## zinc-blende carborundum, (110)-oriented surface, H-terminated 4.6 Å slab
HSE06@PBE results
calculated band-gap energy: 3.72 eV
measured: bulk SiC (3C, F-43m): band gap = 2.2 eV (298 K)

## wurtzite indium monoarsenide [P6_3mc], (11-20)-oriented surface, 4.4 Å thick layer
PBE results
calculated band-gap energy: 1.80 eV
measured: InAs (wurtzite, P63mc): band gap = 0.44 eV (nanostructure, 300 K, polarized photocurrent spectroscopy)

## Ga2AlBN2P2 [Pm]
HSE06 results
remark: doubtful
calculated band-gap energy: 0.85 eV

## rhombohedral BiAlO3, (11-20)-oriented surface, 5.4 Å thick layer
HSE06@PBE results
calculated band-gap energy: 3.70 eV

## AuSbS2 [P4mm], two-dimensional structure, 2 ML
PBE+D3(BJ) results
calculated band-gap energy: 0.00 eV

## La6TiVO12 [P-62m]
r2SCAN results
calculated band-gap energy: 0.00 eV

## wurtzite gallium monoarsenide
PBE+D3(BJ) results
calculated band-gap energy: 0.36 eV
measured: GaAs (zincblende, F-43m): band gap = 1.42 eV (300 K, spectroscopic ellipsometry)

## cubic strontium dichloride, (110)-oriented surface, 17.1 Å thick layer
SCAN results
calculated band-gap energy: 5.31 eV
measured: bulk SrCl2 (Fm-3m): band gap = 7.5 eV

## Ge5Si [Imm2]
WC results
remark: doubtful: the gap is so narrow that the bands may be crossed or inverted
calculated band-gap energy: 0.05 eV

## ordered Si0.5Ge0.5 [P3m1]
HSE06@PBE results
calculated band-gap energy: 1.06 eV
measured: Si0.5Ge0.5 (alloy, amorphous): optical gap = 1.45 eV (film, hydrogenated a-Si,Ge:H, about 50 at.% Ge, glow discharge, Tauc plot)

## HfTa2Nb2C5 [Imm2]
LDA (VWN) results
calculated band-gap energy: 0.00 eV

## MnBi2Te4 [R-3m], two-dimensional structure, 1 monolayer
optB88-vdW results
calculated band-gap energy: 0.72 eV
measured: MnBi2Te4 (R-3m): band gap = 0.06 eV (film, 2 layers, 7 eV laser ARPES)

## ordered Ga0.6Al0.4P [Cm]
HSE06@PBE results
calculated band-gap energy: 2.23 eV

## Zr3VO8 [Immm]
PBE results
calculated band-gap energy: 0.00 eV

## Nb4Ta2C3 [C2/m], (100)-oriented surface, 8.1 Å thick layer
AM05 results
calculated band-gap energy: 0.00 eV

## Zn3S2Se [Imm2]
PBE+D4 results
calculated band-gap energy: 1.79 eV

## CuAu-I ordered InGaAs2 [P-4m2]
HSE06 results
calculated band-gap energy: 0.69 eV
measured: Ga0.5In0.5As (alloy): band gap = 0.8 eV (polycrystal, 100 K, direct, n = 5e16 to 2.5e18 cm-3, photoconductivity)

## InS [R3m], sheet, 4 layers
r2SCAN+D4 results
calculated band-gap energy: 1.40 eV
measured: bulk InS (orthorhombic, Pnnm): band gap = 2.07 eV (4.2 K)

## MoSeTe [P3m1], two-dimensional structure, 3 ML
LDA results
calculated band-gap energy: 0.50 eV

## bismuth arsenide [R3m]
SCAN results
calculated band-gap energy: 0.00 eV

## AlTaO4 [Pbcn], (010) surface, 11.3 Å film
PBE results
calculated band-gap energy: 3.41 eV

## Pb6S5Se [P-3m1], (10-10)-oriented surface, 3.6 Å thick layer
HSE06@PBE results
calculated band-gap energy: 1.49 eV

## IrAl3 [P6_3/mmc], (11-20)-oriented surface, 4.3 Å thick layer
PBEsol results
calculated band-gap energy: 0.00 eV

## tin(IV) oxide [P6_422]
PBE0@PBE results
calculated band-gap energy: 4.43 eV
measured: SnO2 (rutile, P42/mnm): band gap = 3.7 eV (0 K)